Relaxed structures from a DFT study of Y on Te's site in TeO2 (P41212)

They can include metastable forms and reference structures, such as a clean host or a free molecule. Learned potentials proposed many of the starting structures, and made any amorphous part.

A periodic cell (O32Te15Y, charge +1), relaxed in r2SCAN with forces of up to 0.23 eV/Å left:
48
Lattice="-9.6885 0 0 0 -9.6885 0 -4.8443 -4.8443 7.7035" pbc="T T T"
Te -9.452 -4.687 0.045
O -3.096 -1.221 0.426
O -3.11 -5.953 0.531
O -7.94 -1.184 0.47
O -8.264 -6.244 0.707
O -4.17 -8.395 1.379
O -4.298 -3.592 1.361
O -8.882 -3.597 1.471
Te -2.583 -7.095 1.932
Te -2.694 -2.412 1.85
Te -7.338 -2.199 1.895
O -10.947 -10.471 2.136
Te -7.419 -7.106 2.186
O -9.036 -8.77 2.334
O -10.893 -5.514 2.418
O -6.143 -10.264 2.47
O -6.124 -5.578 2.477
O -3.742 -11.444 3.267
O -8.521 -11.311 3.303
O -3.672 -6.564 3.378
Te -9.879 -9.892 3.542
O -8.449 -6.448 3.6
Te -4.966 -9.831 3.877
Te -9.86 -4.864 3.855
Te -5.007 -4.884 3.872
O -11.158 -8.426 4.127
O -6.615 -3.629 4.319
O -11.429 -3.534 4.257
O -6.49 -8.403 4.398
O -10.195 -10.664 5.166
O -5.499 -10.948 5.29
O -10.484 -5.948 5.281
O -5.538 -5.912 5.369
Te -11.84 -7.448 5.663
Te -12.191 -12.439 5.808
Te -7.134 -12.272 5.827
Te -7.146 -7.364 5.839
O -13.34 -4.197 6.093
O -8.487 -4.158 6.24
O -13.052 -9.114 6.395
O -8.182 -9.031 6.361
O -10.633 -7.921 7.005
O -10.906 -12.85 7.145
O -6.089 -12.945 7.206
O -5.829 -7.643 7.209
Te -9.51 -9.582 7.59
Y -5.043 -5.183 7.554
Te -9.603 -14.354 7.677

A periodic cell (O64Te31Y, charge +1), relaxed in r2SCAN:
96
Lattice="0 9.6885 -7.7035 9.6885 0 -7.7035 -9.6885 0 -7.7035" pbc="T T T"
O -1.228 8.908 -21.018
O 1.189 8.1 -19.736
Te -0.204 9.485 -19.572
O -1.702 6.01 -18.751
O -0.658 8.598 -18.014
O 4.081 8.457 -17.889
Te -2.261 7.077 -17.312
Te 2.567 7.051 -17.312
O -3.511 5.557 -16.815
O 1.447 5.368 -16.659
O -0.996 6.633 -16.004
O 3.847 6.573 -16.016
O -5.922 6.641 -15.932
Te -4.674 5.027 -15.395
Te 0.177 4.937 -15.335
O 6.528 8.408 -14.993
O -3.054 3.754 -14.904
O -7.984 8.476 -14.873
O -2.982 8.506 -14.921
O 1.764 8.477 -14.914
O 1.472 3.381 -14.692
O 5.424 6.015 -13.999
O -4.159 6.144 -13.995
O 0.734 6.051 -13.924
Te 6.985 7.244 -13.561
Te -2.529 2.588 -13.521
Te -2.52 7.437 -13.452
Te -7.347 7.473 -13.469
Te 2.289 7.433 -13.431
Te 2.301 2.534 -13.22
O 0.662 0.954 -13.043
O 3.565 4.114 -12.978
O -6.119 9.073 -13.006
O 3.572 9.056 -12.999
O -6.125 4.129 -12.935
O -1.193 4.167 -12.91
O -1.275 9.01 -12.907
O -3.661 3.083 -12.103
O 5.965 3.08 -12.11
O 6.014 7.942 -12.126
O -3.717 7.971 -12.086
O 1.158 7.984 -12.031
O 1.297 3.268 -11.811
Te 4.717 4.687 -11.569
Te -4.975 9.55 -11.571
Te 4.695 9.6 -11.585
Te 9.546 4.647 -11.504
Te -4.96 4.704 -11.546
Te -0.11 4.787 -11.504
Te -0.144 9.648 -11.538
O -1.44 1.249 -11.249
O -6.51 1.223 -11.105
O 3.118 1.284 -11.069
O -6.617 6.005 -11.083
O 3.122 6.01 -11.047
O -1.706 6.108 -11.005
O 4.184 8.459 -10.171
O 4.2 3.623 -10.12
O 9.003 3.559 -10.057
O -5.385 3.697 -10.058
O -0.678 3.681 -10.072
O -0.7 8.617 -10.036
Te -2.143 2.26 -9.72
Te -7.243 2.082 -9.552
Te 2.566 2.322 -9.591
Te 7.385 2.26 -9.598
Te -2.348 7.153 -9.585
Te 2.615 7.152 -9.634
O -8.406 0.638 -9.214
O 6.059 0.614 -9.201
O -3.475 0.654 -9.182
O 1.364 0.658 -9.164
O -3.384 5.498 -9.021
O 1.324 5.564 -9.021
O -1.053 1.741 -8.302
O -5.953 1.639 -8.23
O 8.416 1.571 -8.211
O 3.737 1.791 -8.201
O -1.06 6.902 -8.19
Y -0.18 9.353 -7.881
Te -4.632 0.131 -7.775
Te 0.215 0.117 -7.762
Te -4.701 4.902 -7.796
Te 4.947 0.154 -7.747
Te 0.2 5.04 -7.608
O -3.073 3.654 -7.226
O 1.685 3.714 -7.119
O 5.608 1.241 -6.355
O -4.118 1.233 -6.328
O 0.701 1.222 -6.326
O 0.699 6.134 -6.166
Te -2.567 2.535 -5.794
Te 2.285 2.565 -5.724
O -1.268 4.145 -5.221
O 1.116 3.017 -4.321
O -1.755 1.219 -3.386

A periodic cell (O32Te15Y, charge +1), relaxed in HSE06 with forces of up to 0.16 eV/Å left:
48
Lattice="-9.6885 0 0 0 -9.6885 0 -4.8443 -4.8443 7.7035" pbc="T T T"
Te -9.429 -4.681 0.053
O -3.125 -1.234 0.425
O -3.127 -5.961 0.528
O -7.954 -1.198 0.476
O -8.258 -6.234 0.724
O -4.155 -8.401 1.373
O -4.302 -3.604 1.356
O -8.869 -3.61 1.476
Te -2.73 -2.406 1.839
Te -2.6 -7.084 1.93
Te -7.355 -2.191 1.902
O -10.954 -10.481 2.127
Te -7.425 -7.08 2.203
O -9.036 -8.763 2.357
O -10.907 -5.518 2.428
O -6.148 -10.273 2.473
O -6.122 -5.585 2.49
O -3.748 -11.437 3.26
O -8.542 -11.305 3.288
O -3.68 -6.551 3.364
Te -9.894 -9.889 3.518
O -8.451 -6.434 3.601
Te -4.983 -9.846 3.876
Te -9.886 -4.87 3.856
Te -5.011 -4.895 3.874
O -11.157 -8.428 4.116
O -6.602 -3.64 4.324
O -11.419 -3.532 4.276
O -6.466 -8.397 4.414
O -10.17 -10.619 5.147
O -5.51 -10.955 5.279
O -10.509 -5.95 5.274
O -5.526 -5.909 5.368
Te -11.824 -7.467 5.647
Te -12.176 -12.446 5.819
Te -7.124 -12.291 5.821
Te -7.124 -7.381 5.85
O -13.324 -4.186 6.118
O -8.491 -4.145 6.243
O -13.054 -9.114 6.402
O -8.158 -9.02 6.381
O -10.628 -7.936 6.983
O -10.895 -12.846 7.15
O -6.091 -12.966 7.195
O -5.819 -7.64 7.212
Y -5.025 -5.183 7.535
Te -9.496 -9.575 7.577
Te -9.601 -14.334 7.673

A periodic cell (O32Te15Y, charge +1), relaxed in DD-RSH-CAM with forces of up to 0.24 eV/Å left:
48
Lattice="-9.6885 0 0 0 -9.6885 0 -4.8443 -4.8443 7.7035" pbc="T T T"
Te -9.401 -4.661 0.059
O -3.149 -1.233 0.439
O -7.96 -1.194 0.494
O -3.143 -5.944 0.552
O -8.253 -6.184 0.749
O -4.143 -8.384 1.344
O -4.296 -3.591 1.325
O -8.867 -3.59 1.463
Te -2.762 -2.393 1.83
Te -2.631 -7.063 1.928
Te -7.383 -2.172 1.912
O -10.973 -10.489 2.146
Te -7.444 -7.038 2.21
O -9.029 -8.756 2.394
O -6.177 -10.283 2.505
O -6.153 -5.593 2.524
O -10.943 -5.524 2.455
O -3.775 -11.43 3.229
O -8.578 -11.301 3.249
O -3.722 -6.526 3.326
Te -9.904 -9.883 3.504
O -8.481 -6.411 3.577
Te -5.008 -9.878 3.883
Te -9.918 -4.883 3.85
Te -5.027 -4.909 3.869
O -11.174 -8.443 4.108
O -6.602 -3.686 4.348
O -11.414 -3.557 4.313
O -6.436 -8.412 4.449
O -10.122 -10.57 5.147
O -5.533 -11 5.246
O -10.527 -5.968 5.241
O -5.502 -5.912 5.352
Te -11.791 -7.484 5.625
Te -12.159 -12.471 5.836
Te -7.115 -12.337 5.818
Te -7.098 -7.403 5.856
O -13.294 -4.176 6.164
O -8.487 -4.151 6.261
O -13.03 -9.105 6.44
O -8.092 -8.998 6.443
O -10.571 -7.956 6.908
O -10.863 -12.854 7.123
O -6.085 -13.004 7.166
O -5.797 -7.609 7.197
Y -5.008 -5.209 7.507
Te -9.466 -9.555 7.56
Te -9.591 -14.317 7.675
